At the HSE06 level, Cd2Pb3SnS6 (P3m1) shows a theoretical E_gap of 0.87 eV.
At the PBEsol level, LaAu4Pb3 (P4/mmm) shows a theoretical E_gap of 0.00 eV.
At the HSE06 level, tetragonal CN2TiV2 (I4/mmm, no. 139) shows a theoretical E_gap of 0.00 eV.
At the HSE06 level, TaNbCo4 (P-3m1) shows a theoretical E_gap of 0.00 eV.
According to HISS+SOC, monoclinic Cu2GeHgS2SeTe (Cm, no. 8) has a theoretical E_gap of 1.01 eV.
At the DD-r²SCANH level, cubic ScPb2TaO6 (Fm-3m) shows a theoretical E_gap of 4.31 eV.
According to GLLB-SC, SrCaZn2Cl8 (I-4) has a theoretical E_gap of 7.34 eV.
According to rev-vdW-DF2, monoclinic N2SnZn (P21/c, no. 14) (remark: doubtful: the gap is so narrow that the bands may be crossed or inverted) has a theoretical E_gap of 0.06 eV.
At the PBEsol level, In3GeBi (P21/m) (on the lattice of In3SnBi) shows a theoretical E_gap of 0.00 eV.
According to RS-DDH, Ca5N2SeS (Cm) has a theoretical E_gap of 2.42 eV.
At the HSE06+D3(BJ) level, MoCl6 (P-31m) shows a theoretical E_gap of 1.82 eV.
According to rMS-RPBEl, monoclinic Ag5In4Ni (C2/m, no. 12) (+2.4% equibiaxial strain in (001), other strain components zero) has a theoretical E_gap of 0.00 eV.
At the LDA level, Sr2HfNbS6 (P4/mmm) shows a theoretical E_gap of 0.00 eV.
At the HSE06+D3(BJ) level, monoclinic Bi8S5SeTe6 (Pm, no. 6) (remark: doubtful: differences from other cells or methods may come from unequal k-meshes, smearings or other settings) shows a theoretical E_gap of 0.72 eV.
At the r²SCANh level, hexagonal CdTe shows a theoretical E_gap of 1.69 eV. In experiments on CdTe (P63mc), the band gap is 1.47 eV (film, UV-Vis absorption).
According to mBJ, monoclinic BaCdGeS4 (P21/m, no. 11) has a theoretical E_gap of 2.93 eV. Experiment gives BaCdGeS4 (orthorhombic, Fdd2) a band gap of 2.58 eV.
At the HSE06 level, monoclinic BaS6 (C2/c, no. 15) shows a theoretical E_gap of 1.82 eV.
According to r2SCAN, orthorhombic Ag2GaIn2Sn3 (C222, no. 21) ((100) biaxial strain, ε = +2%) has a theoretical E_gap of 0.00 eV.
At the HSE06+D3 level, rhombohedral Br3Ge (R-3, no. 148) (fixed GeI3 cell) shows a theoretical E_gap of 3.90 eV.
According to HSE06, monoclinic La2NaTe4Tl (P2/m, no. 10) has a theoretical E_gap of 1.56 eV.
According to LDA, tetragonal Ge3O8Sn5 (P4mm, no. 99) has a theoretical E_gap of 0.20 eV.
According to LAK, NiIr7 (I4/mmm) has a theoretical E_gap of 0.00 eV.
According to HSE06, Ba2Mg6Si2Ge (Amm2) has a theoretical E_gap of 0.00 eV.
According to HSE06, tetragonal GaMoRh6 (P4/mmm, no. 123) (uniaxially strained by +2.4% along [100], zero transverse strain) has a theoretical E_gap of 0.00 eV.
According to WC, orthorhombic Ge2Pd5Sr (Immm, no. 71) has a theoretical E_gap of 0.00 eV.
According to SCAN0, MgCd2Zn3S6 (P3m1) (+1% biaxial strain in the (11-20) plane) has a theoretical E_gap of 3.37 eV.
At the r²SCAN+SOC level, tetragonal B2CPt2Y (I4/mmm, no. 139) shows a theoretical E_gap of 0.00 eV. In experiments on it, the band gap is 0 eV (LuNi2B2C type, a metal, no gap).
According to HSE06+D3(BJ), C3I6 (P-1) has a theoretical E_gap of 1.68 eV.
At the HSE06 level, orthorhombic Au5CaSi2 (Immm, no. 71) ([010] axis strained uniaxially by +0.5%) shows a theoretical E_gap of 0.00 eV.
According to HSE06, monoclinic PSb3Ti (Pm, no. 6) ([010] axis strained uniaxially by +1%) has a theoretical E_gap of 0.00 eV.
According to r2SCAN, epsilon-FeSi (P213, no. 198) (at a pressure of 12 GPa) has a theoretical E_gap of 0.31 eV. In experiments on FeSi (P213) at ambient pressure, the band gap is 0.06 eV (electrical transport).
According to PBEsol, rhombohedral Pb2S3SeSn2 (R-3m, no. 166) has a theoretical E_gap of 0.00 eV.